DFT results

Pd4Te [Fdd2], (010) facet, 9.9-Å-thick slab
functional: r²SCAN
theoretical VBM–CBM gap: 0.00 eV

ε1-Cu3Ge, (001) facet, 9.0-Å-thick slab
functional: HSE
theoretical VBM–CBM gap: 0.00 eV

SrGaBi [Pnma], (100) facet, 12.5-Å-thick slab
functional: HISS+SOC
theoretical VBM–CBM gap: 0.00 eV

Ti2TaAl3 [Cmmm]
functional: LDA
theoretical VBM–CBM gap: 0.00 eV

La2Ir2Pt2P3 [I-4m2], (100) surface, 4.1 Å film
functional: HISS
theoretical VBM–CBM gap: 0.00 eV

Cu3Au-type MnPt3, (311) facet, 3.5-Å-thick slab
functional: GGA-PBEsol
theoretical VBM–CBM gap: 0.00 eV

Ca3Ni2Ga3 [C2/m], (010) facet, 10.2-Å-thick slab
functional: HSEsol
theoretical VBM–CBM gap: 0.00 eV

Hf4FePt [P4/mcc], (101) facet, 4.2-Å-thick slab
functional: vdW-DF3-opt2
theoretical VBM–CBM gap: 0.00 eV

K2PdNiH6 [P-3m1], (11-20) facet, 11.2-Å-thick slab
functional: r²SCAN
theoretical VBM–CBM gap: 0.00 eV

V8Ru [I4/mmm], (101) surface, 11.2 Å film
functional: HISS
theoretical VBM–CBM gap: 0.00 eV

ullmannite-type IrBiTe
functional: WC
theoretical VBM–CBM gap: 0.51 eV

Ti3Ru2Pt [P4/mmm], (101) surface, 11.7 Å film
functional: HSE
theoretical VBM–CBM gap: 0.00 eV

CaPd4Sn2 [I4/mcm], (101) facet, 8.7-Å-thick slab
functional: HSE
theoretical VBM–CBM gap: 0.00 eV

CaNiIn2, (001)-oriented film, thickness ≈ 8 Å, Sn substituted for the outermost In
functional: GGA-PBEsol
theoretical VBM–CBM gap: 0.00 eV

Ba2SeTe [Pmmn], (010) surface, 10.2 Å film
functional: GW (G0W0@PBE)
theoretical VBM–CBM gap: 3.15 eV

PbSeO4 [P2_1/c], (001) facet, 7.0-Å-thick slab
functional: HISS+SOC
theoretical VBM–CBM gap: 5.32 eV
experiment: bulk PbSeO4 (P21/c): band gap 4.3 eV (powder, diffuse reflectance)

Pd7Au2 [C2/m]
functional: r²SCAN
theoretical VBM–CBM gap: 0.00 eV

Nb6VPt [I4/mmm]
functional: vdW-DF3-opt1
theoretical VBM–CBM gap: 0.00 eV

PbGe3Se3Te [Cm]
functional: HSE
remark: doubtful: the cells may differ in a second way, such as a distortion that only some of them made, so their differences needn't come from the stated change
theoretical VBM–CBM gap: 0.51 eV

Ta3Ag2, (110)-oriented film, thickness ≈ 7 Å, Cu substituted for the outermost Ag
functional: r²SCAN
theoretical VBM–CBM gap: 0.00 eV

InAlPAs [Cm], (010) surface, 8.2 Å film
functional: sX-LDA
theoretical VBM–CBM gap: 1.66 eV

Ag4Cu, (001)-oriented film, ~11 Å slab cut parallel to {103} of the tetragonal parent structure, with Pd occupying the outermost Ag sites
functional: HISS
theoretical VBM–CBM gap: 0.00 eV

Zr4WZn3 [P4/mmm], (110) facet, 11.8-Å-thick slab
functional: HSE
theoretical VBM–CBM gap: 0.00 eV

ZrNi5B2 [Immm], (100) facet, 8.4-Å-thick slab
functional: HISS
theoretical VBM–CBM gap: 0.00 eV